Computed values

We ran GGA-PBEsol on Li3Ti4O9 [Amm2] and found that its calculated band gap is 0.00 eV.
When rhombohedral Li2SrCdN2 (lithium strontium cadmium nitride) [R-3m, #166] is calculated with HSE06, the calculated band gap is 1.33 eV.
When orthorhombic Cs2LuBr5 (cesium lutetium bromide) [Pnma, #62] is calculated with HSEsol, the calculated band gap is 5.31 eV.
We ran r²SCAN on hexagonal Ni-In compound Ni3In2 [P6_3/mmc, #194] and found that its calculated band gap is 0.00 eV.
When tetragonal RbCr2PS [I4mm, #107] is calculated with r²SCAN, the calculated band gap is 0.00 eV.
When MgNi4P2 [P42/mnm] is calculated with r²SCAN+rVV10, the calculated band gap is 0.00 eV.
When tetragonal Tl2MgSnTe4 (thallium magnesium tin telluride) [I-42m, #121] is calculated with HSE06, the calculated band gap is 0.95 eV.
We ran HSE06 on triclinic LiAgSe (lithium silver selenide) [P1, #1] and found that its calculated band gap is 1.46 eV.
We ran HSE06 on cubic Ac3Au3Sb4 (actinium gold antimonide) [I-43d, #220] and found that its calculated band gap is 0.97 eV.
When orthorhombic Cs2CdSe2 (cesium cadmium selenide) [Ibam, #72] is calculated with HSE06, the calculated band gap is 2.95 eV.
When cubic Rb2TiH6 (rubidium titanium hydride) [Fm-3m, #225] is calculated with HSE06, the calculated band gap is 3.57 eV.
We ran r²SCAN on BC8 Si and found that its calculated band gap is 0.00 eV. In experiments on Si (Ia-3), the band gap is 0.03 eV (far-infrared transmission).
When VF3 [R-3c] is calculated with r²SCAN+rVV10, the calculated band gap is 0.53 eV.
When α-quartz SiO2 [P3221] is calculated with r²SCAN0, the calculated band gap is 9.01 eV. Measurements on it find a band gap of 9.0 eV (quartz, approximate).
When orthorhombic HfPtSi (hafnium platinum silicide) [Pnma, #62] is calculated with r²SCAN, the calculated band gap is 0.00 eV.
We ran HSE06 on rhombohedral KErS2 (potassium erbium sulfide) [R-3m, #166] (remark: 4f levels left out) and found that its calculated band gap is 3.25 eV.
When tetragonal Hg2SiO4 [P4_2/n, #86] is calculated with an optimally tuned hybrid with spin-orbit coupling, the calculated band gap is 5.88 eV.
We ran r²SCAN+rVV10 on WOCl2 [P63/m] and found that its calculated band gap is 0.00 eV.
We ran HSE06 on triclinic RbCdGeAs2 [P-1, #2] and found that its calculated band gap is 1.32 eV.
We ran r²SCAN+U on orthorhombic CoGeO3 [Cmmm, #65] and found that its calculated band gap is 1.88 eV.
When monoclinic TiMn2Pt3Sb3 (titanium manganese platinum antimonide) [Cc, #9] is calculated with r²SCAN, the calculated band gap is 0.00 eV.
We ran r²SCAN+D3 on orthorhombic RbOH·H2O [Cmc2_1, #36] and found that its calculated band gap is 5.18 eV.
When Cs2LiLaBi2 [P42/nmc] is calculated with HSE06, the calculated band gap is 1.59 eV.
We ran HSE06 on Cs2NaYBi2 [Ibam] and found that its calculated band gap is 1.31 eV.